Computed values

2H-CdI2 by PBE+D3 → calculated electronic band gap 2.36 eV [lab value: band gap 3.48 eV (an indirect gap, at 77 K, by optical absorption, on a single crystal)]
N2TiZr in R-3m by PBEsol → calculated electronic band gap 0.00 eV
AlB3Ga2N6 in Amm2, at 6 GPa by HSE06@PBE → calculated electronic band gap 3.53 eV
Zr5C2N3 in R-3m, +2.4% biaxial strain in the (0001) plane by PBEsol → calculated electronic band gap 0.00 eV